Ag3In4O8 (R-3m, No. 166), neutral vacancy on the oxygen sublattice | r²SCAN | change of the net moment by a vacancy: 0.00 μB
LiSrYMg3N4 (C2/m) | r²SCAN+U ΔSCF, scaled to measurement | estimated energy of Ce³⁺'s lowest 4f-5d absorption: 1.61 eV
InS (indium monosulfide) (C2/m, No. 12) | DD-r²SCANH with spin-orbit coupling | computed band gap: 1.80 eV; vs measured: InS (orthorhombic, Pnnm): band gap 2.11 eV (single crystal, 10 K, optical absorption)
Li11N4H (P63mc, No. 186) | r²SCAN | formation energy: -0.45 eV per atom
MgSiF6 (Fm-3m) | HSE | computed band gap: 10.02 eV
purple plague (AuAl2) (Fm-3m, No. 225) | GGA-PBEsol | density: 7.70 g/cm³ | energy above competing phases: -151 meV/atom | states at Fermi level: 0.30 per eV per atom; vs measured: density 7.5 g/cm³ (C1)
HgZr4N3(10-12) slab (P63/mmc, No. 194) | GGA-PBEsol | surface energy: 1.95 J/m²
Mg2Sc2Ti2O9 (P-3c1) | HSE | computed least direct gap: 5.04 eV | density: 3.89 g/cm³
GeSb (germanium antimonide) (R3m, No. 160) | r²SCAN | bulk modulus: 35 GPa
SO3 (sulphur trioxide) (I-42d, No. 122), (100) slab | r²SCAN | ionization energy: 9.86 eV
Lu6PtI10 (P-1, No. 2) | r²SCAN+rVV10 | volume: 35.6 Å³ per atom
Bi9Sn8Te9 (C2/m, No. 12) | r²SCAN+rVV10 | density: 7.67 g/cm³ | energy above competing phases: 35 meV/atom | cohesive energy: 2.97 eV/atom | states at Fermi level: 0.16 per eV per atom
Al7Sb2Te8 (P1, No. 1) | r²SCAN+rVV10 | magnetic moment: 0.00 μB per atom
InZr4N4 (I4/mmm), interstitial H | r²SCAN | change of the cell's net moment with one H atom added: 0.00 μB
WCrCo2B2(110) slab (Pmn21, No. 31) | r²SCAN | surface energy: 3.28 J/m²
AlTi4N4 (I4/m), face: (0 0 1) | r²SCAN, with faces that a learned potential relaxed and DFT didn't | formation energy of a 5 nm particle, from slabs that a learned potential relaxed and DFT didn't: -1.401 eV per atom
Ag2MoO4 (Fddd) | r²SCAN+rVV10 | computed band gap: 1.77 eV; vs measured: Ag2MoO4 (Fd-3m): optical gap 3.38 eV (the highest of five samples, the lowest being 3.30 eV, at an unstated temperature, by diffuse reflectance, on a powder)
Tl2Si4O9 (P63/m, No. 176) | r²SCAN+rVV10 | magnetic moment: 0.00 μB per atom
AgAl3As2S2 (Pmc21, No. 26) | a search for surface states (r²SCAN) | computed semilocal surface band gap: 2.08 eV
Ba2YAlO5 (P21/m, No. 11) | r²SCAN | computed band gap: 4.18 eV
V3O4 (P1, No. 1) | r²SCAN+U | formation energy: -2.35 eV per atom
MgSeO4 (magnesium selenate) (Cmcm, No. 63) | r²SCAN | bulk modulus: 68 GPa
MgIr3B4(130) slab (Cmcm, No. 63) | BEEF-vdW, on RPBE's structures | adsorption energy of H by BEEF-vdW: -0.57 eV
cubic ZIS | r²SCAN+rVV10 | magnetic moment: 0.00 μB per atom
Ag4FeIr3(SO4)8(001) slab (C2/m, No. 12) | r²SCAN | surface energy: 0.41 J/m²
KB4CN3 (P63/mmc, No. 194) | r²SCAN | computed least direct gap: 1.97 eV
PmAl3(20-21) slab (P63/mmc, No. 194) | r²SCAN | surface energy: 1.30 J/m²
Hf3Ge (P42/n, No. 86) | r²SCAN | density: 12.47 g/cm³ | energy above competing phases: 19 meV/atom | cohesive energy: 6.26 eV/atom | states at Fermi level: 0.76 per eV per atom
Fe2Ga5Al (C2/m, No. 12) | r²SCAN+rVV10 | shear modulus: 78 GPa | Young's modulus: 194 GPa
Be2CdGe5As2Te2 (P-4m2) | r²SCAN+rVV10 | bulk modulus: 66 GPa
CrVO4-type InPO4 (Cmcm) | HSE | computed least direct gap: 4.75 eV
Co8Ga7Ge5 (P3m1, No. 156) | r²SCAN | formation energy: -0.12 eV per atom